Computed values

1T-HfSe<sub>2</sub> in P-3m1, (0001) plane strained biaxially by -1.5% by HSE06 => theoretical energy gap 0.69 eV [measured: unstrained HfSe2 (CdI2-type layered hexagonal, P-3m1): band gap 1.22 eV (single crystal, 300 K, optical absorption)]
double perovskite Ba<sub>2</sub>YTaO<sub>6</sub> in Fm-3m, at 2.5 gigapascals by PBEsol => theoretical energy gap 3.44 eV [measured: Ba2YTaO6 (Fm-3m) at ambient pressure: band gap 4.6 eV (powder, diffuse reflectance)]
InAlAsSb in P-4m2 by HSE06 => theoretical energy gap 0.81 eV
Zr<sub>3</sub>N<sub>4</sub> in I-43d by PBE => theoretical energy gap 1.54 eV [measured: Zr3N4 (cubic Th3P4 type, I-43d): band gap 1.6 eV (direct; spectroscopy combined with theory, soft X-ray spectroscopy)]